{"compound": "BaPdGe3", "space_group": "#107", "method": "MACE-MPA-0 (machine-learned potential)", "remark": "without LO-TO splitting", "highest zone-center phonon [cm⁻¹]": 183}
{"compound": "In2Ga3As4P", "space_group": "I-4m2", "method": "PBEsol", "remark": "without LO-TO splitting", "highest zone-center phonon [cm⁻¹]": 325}
{"compound": "LiAlC", "space_group": "#216", "method": "PBEsol", "remark": "without LO-TO splitting", "highest zone-center phonon [cm⁻¹]": 594}
{"compound": "Cd2Hg2SeS2Te", "space_group": "Pm", "system": "+2% uniaxial strain along [010], other dimensions held", "method": "SevenNet-l3i5 (machine-learned potential)", "remark": "without LO-TO splitting", "highest zone-center phonon [cm⁻¹]": 234}
{"compound": "silver gallium diselenide", "space_group": "#115", "system": "uniaxial strain ε = +2.4% along [110]", "method": "PBEsol", "remark": "without LO-TO splitting", "highest zone-center phonon [cm⁻¹]": 256, "measured": "unstrained AgGaSe2 (I-42d): highest zone-centre phonon = 254.8 cm⁻¹ (Raman scattering)"}
{"compound": "Mg4SSe2Te", "space_group": "#12", "method": "HSE06", "remark": "without LO-TO splitting", "highest zone-center phonon [cm⁻¹]": 331}
{"compound": "InAlP2", "space_group": "#115", "system": "under 2 GPa", "method": "r²SCAN", "remark": "without LO-TO splitting", "highest zone-center phonon [cm⁻¹]": 441}
{"compound": "Mg5PdIn", "space_group": "P4/mmm", "method": "SG4", "remark": "without LO-TO splitting", "highest zone-center phonon [cm⁻¹]": 271}
{"compound": "LiNa2BN2", "space_group": "#139", "method": "PET-OMAD-S (machine-learned potential)", "remark": "without LO-TO splitting", "highest zone-center phonon [cm⁻¹]": 1674}
{"compound": "Cs2Mg2Si2O7", "space_group": "#162", "method": "PBEsol", "remark": "without LO-TO splitting", "highest zone-center phonon [cm⁻¹]": 849}
{"compound": "A15 Zr3Au", "space_group": "#223", "method": "PET-OMAD-S (machine-learned potential)", "remark": "without LO-TO splitting", "highest zone-center phonon [cm⁻¹]": 225}
{"compound": "NbGeAs", "space_group": "#107", "method": "HSE06", "remark": "without LO-TO splitting", "highest zone-center phonon [cm⁻¹]": 234}
{"compound": "BaPdAlIn", "space_group": "#160", "system": "at the lattice parameters of BaPdZnIn", "method": "PBEsol", "remark": "without LO-TO splitting", "highest zone-center phonon [cm⁻¹]": 272}
{"compound": "CdZn4Se4Te", "space_group": "R3m", "method": "Stillinger-Weber (force field)", "remark": "without LO-TO splitting", "highest zone-center phonon [cm⁻¹]": 326}
{"compound": "1T-NbSe2", "space_group": "P-3m1", "system": "+5.4% shear strain between [11-20] and [0001]", "method": "vdW-DF-C09", "remark": "without LO-TO splitting", "highest zone-center phonon [cm⁻¹]": 304}
{"compound": "germanium(II) sulfide", "space_group": "#63", "method": "vdW-DF-C09", "remark": "without LO-TO splitting", "highest zone-center phonon [cm⁻¹]": 406}